First-principles data

We ran DFT (r2SCAN) on BeZn4Se3Te2 in Imm2 and found that its hole effective mass (harmonic mean over directions) is 0.306 m_e. We ran DFT (r2SCAN) on In$_{5}$Ga$_{2}$P$_{3}$Bi$_{4}$ in R3m and found that its atomic volume is 31 Å³/atom. When AgGa$_{2}$S$_{3}$I in Cm is calculated with DFT (PBEsol) (remark: without LO-TO splitting), the top zone-centre optical mode is 357 cm⁻¹. We ran rVV10 on Te4Sb3AsBr4 in Cm and found that its calculated min. direct gap is 0.735 eV. We ran DD-PBE0 on the indium aluminum nitride InAl$_{2}$N$_{3}$ in P3m1 ([0001] axis strained uniaxially by +1%) and found that its calculated energy band gap is 2.3 eV. We ran DFT (r2SCAN) on InGaAlN3 in Cm (+1.6% biaxial strain in the (010) plane) and found that its energy relative to the unstrained structure is 7.256 meV per atom and its avg. in-plane stress (+ = tension) is 6.027 GPa. When Cu7Si in Fm-3m (+1% uniaxial strain along [110]) is calculated with PBEsol+D3(BJ), the density of electronic states g(E) within roughly 0.2 eV on either side of the Fermi level is 0.274 states/eV per atom. When intermetallic TiIr$_{2}$Au in P4/mmm (constrained to the TiIr$_{2}$Cu lattice) is calculated with WC, the density of electronic states g(E) within roughly 0.2 eV on either side of the Fermi level is 0.560 states/eV per atom and the average Fermi velocity is 4.329 10⁵ m/s. We ran DFT (r2SCAN) on LaYMn$_{2}$Rh$_{2}$P$_{4}$ in C222 and found that its calculated energy band gap is 0.0 eV. When MoSe2 (R3m) is measured, the optical gap is 1.54 eV (nanostructure, 1 layer, photoluminescence). We ran r²SCAN+D3(BJ) on 3R-MoSe$_{2}$ and found that its calculated energy band gap is 1.0 eV. We ran DFT (r2SCAN) on intermetallic HfPdAgAl in F-43m (constrained to the HfPdAgIn lattice) and found that its electrical resistivity at 300 K is 49 uOhm cm. When intermetallic Li$_{3}$Ga in Fm-3m (biaxially strained by -3.6% in the (110) plane) is calculated with DFT (LDA), the min. optical phonon freq. at Γ (imag. as negative) is 218.9 cm⁻¹.